DFT results

When Ca3GeO in Imma (+2.25% uniaxial strain along [010]) is calculated with DFT-HSE06, the lattice constant a is 6.644 Å, the lattice constant b is 9.642 Å, the lattice parameter c is 6.658 Å, the density ρ is 3.252 g/cm3, the average nearest-neighbor distance is 2.522 Å and the minimum first-shell distance around Ca is 2.358 Å. When Ca3GeO (Imma) is measured, a = 6.676, b = 9.441, c = 6.676 Å (single crystal, 100 K, single-crystal XRD, on the paper's own axes).